{"formula": "Al4BNP4", "sg": "R3m", "xc": "r²SCAN", "volume [Å³/atom]": 16.6}
{"formula": "hexagonal HfZrSnC", "sg": "P6₃mc", "xc": "MACE-MPA-0 (machine-learned potential)", "volume [Å³/atom]": 17.7}
{"formula": "trigonal CaMgS₂O₈", "sg": "P3̄m1", "xc": "GGA-PBEsol", "volume [Å³/atom]": 12.3}
{"formula": "tetragonal Ge₂Sn", "sg": "I4₁/amd", "xc": "PET-OMat-S (machine-learned potential)", "volume [Å³/atom]": 28.0}
{"formula": "orthorhombic K₂TiRuO₆", "sg": "Amm2", "xc": "MACE-MPA-0 (machine-learned potential)", "volume [Å³/atom]": 15.3}
{"formula": "orthorhombic ZrAu₂Al", "sg": "Immm", "xc": "HSE", "volume [Å³/atom]": 18.0}
{"formula": "TaW5", "sg": "Cmmm", "case": "-1.2% uniaxial strain along [001]", "xc": "GGA-PBEsol", "volume [Å³/atom]": 15.9}
{"formula": "rhombohedral NiMoO₃", "sg": "R3̄", "xc": "PET-OMat-S (machine-learned potential)", "remark": "doubtful: it relaxed to a cell whose proportions differ from the given one's by over 8%", "volume [Å³/atom]": 11.2}
{"formula": "tetragonal YSc₂InN", "sg": "P4/mmm", "case": "[110] axis strained uniaxially by +1.5%", "xc": "GGA-PBEsol", "volume [Å³/atom]": 18.9}
{"formula": "rock-salt BaO", "sg": "Fm-3m", "case": "+1% biaxial strain in the (001) plane", "xc": "DFT-LDA", "volume [Å³/atom]": 20.7}
{"formula": "rhombohedral ordered Ga₀.₅Al₀.₅N", "sg": "R3̄m", "case": "under an applied pressure of 3 GPa", "xc": "r²SCAN", "volume [Å³/atom]": 8.7}
{"formula": "α-tin", "sg": "Fd3̄m", "case": "(001) biaxial strain, ε = -2.4%", "xc": "r2SCAN+rVV10", "volume [Å³/atom]": 34.0, "experiment": "unstrained Sn (Fd-3m): volume = 34.19 Å³/atom (diffraction)"}
{"formula": "tetragonal Mg₂Sc₂Cu", "sg": "I4/mmm", "case": "[100] axis strained uniaxially by -1%", "xc": "HSE", "volume [Å³/atom]": 20.9}
{"formula": "tetragonal Li₆S₂Se", "sg": "I4/mmm", "case": "(001) biaxial strain, ε = -1.5%", "xc": "optB88-vdW", "volume [Å³/atom]": 15.8}
{"formula": "tetragonal Y₂ZnIn", "sg": "P4/mmm", "case": "[001] axis strained uniaxially by +1.2%", "xc": "HISS", "volume [Å³/atom]": 24.7}
{"formula": "rhombohedral Ca₄As₂HI", "sg": "R3̄m", "xc": "GGA-PBEsol", "volume [Å³/atom]": 25.5}
{"formula": "monoclinic Ag₄Ti₂SeSTe₄", "sg": "Cm", "xc": "GGA-PBEsol", "volume [Å³/atom]": 26.9}
{"formula": "cubic CdZrIrNi", "sg": "F4̄3m", "xc": "DFT-LDA", "volume [Å³/atom]": 15.6}
{"formula": "cubic Ti₂Rh₆B", "sg": "Fm3̄m", "xc": "vdW-DF3-opt1", "volume [Å³/atom]": 13.3}
{"formula": "triclinic AuSeCl", "sg": "P1̄", "xc": "HSE06+D3(BJ)", "volume [Å³/atom]": 25.5}
{"formula": "BaAgAl3", "sg": "I4mm", "xc": "r²SCAN", "volume [Å³/atom]": 23.5}
{"formula": "hexagonal Nb₄MoC₂N₃", "sg": "P6̄m2", "xc": "HSE", "volume [Å³/atom]": 10.7}
{"formula": "tetragonal silver aluminum selenide", "sg": "P4̄m2", "xc": "MACE-MPA-0+D3(BJ) (machine-learned potential)", "volume [Å³/atom]": 24.2, "experiment": "AgAlSe2 (I-42d): volume = 23.83 Å³/atom (diffraction)"}
{"formula": "tetragonal GdCo₂Si₂", "sg": "I4/mmm", "xc": "r²SCAN", "volume [Å³/atom]": 14.6}